DFT results

DFT (r2SCAN) run on IrPt₃Cu₄As (Amm2, No. 38) finished: bulk modulus = 191 GPa
r²SCAN+rVV10 run on TlErSe₂ (R3̄m, No. 166) finished: bulk modulus = 48 GPa
DFT (r2SCAN) run on MoRe2B6 (R-3m) finished: bulk modulus = 338 GPa
DFT (r2SCAN) run on ScAlO3 (R3c) finished: bulk modulus = 195 GPa; vs experiment: ScAlO3 (GdFeO3-type perovskite, Pnma): bulk modulus = 218 GPa (isothermal, from high-pressure compression)
DFT (r2SCAN) run on Li₂PdSi (P6₃/mmc, No. 194) finished: bulk modulus = 53 GPa
DFT (r2SCAN) run on ScGaAl₂ (P4/mmm, No. 123) finished: bulk modulus = 92 GPa
r²SCAN+rVV10 run on Mg₂GeSe₃ (Imm2, No. 44) finished: bulk modulus = 62 GPa
r²SCAN+rVV10 run on MoTe₂ (P2₁/m, No. 11) finished: bulk modulus = 40 GPa; vs experiment: bulk modulus = 24 GPa (1T' monoclinic, high-pressure XRD equation of state)